formula & space group & case & method & remark & net moment [μB per atom] & experimental value \\
\hline
barium iron tantalum oxide (Ba$_{2}$FeTaO$_{6}$) & No. 123 & (001) plane strained biaxially by +0.8% & DFT-LDA & not the ground state & 0.40 & - \\
uranium antimonide (USb$_{2}$) & No. 129 & +1.5% [110] uniaxial strain & r2SCAN meta-GGA & - & 0.00 & - \\
MnF2 & I4/mmm & - & HSE06 hybrid DFT & - & 0.00 & - \\
Mg-Ni compound MgNi$_{5}$ & No. 65 & - & rVV10 & - & 0.33 & - \\
copper nickel oxide (Cu$_{2}$NiO$_{2}$) & No. 15 & moments alternating up-down-up-down & r2SCAN meta-GGA & - & 0.00 & - \\
cobalt nickel indium antimonide (CoNiInSb) & No. 51 & - & DFT (PBEsol) & - & 0.16 & - \\
Fe-Pd-Zn compound FePd$_{4}$Zn & No. 123 & sheared by +2.4% between the [110] and [001] axes & r2SCAN meta-GGA & not the ground state & 0.00 & - \\
Co-Pt compound CoPt$_{3}$ & No. 65 & - & r2SCAN meta-GGA & - & 0.79 & Co0.25Pt0.75 (Pm-3m): saturation moment per atom = 0.7 μB \\